SbTe2F6 (P-1): theory against experiment

Volume
- calculated, HSE06+D3: 18.73 Å³/atom
- calculated, r2SCAN+rVV10: 18.49 Å³/atom
- experiment: 19.62 Å³/atom (diffraction)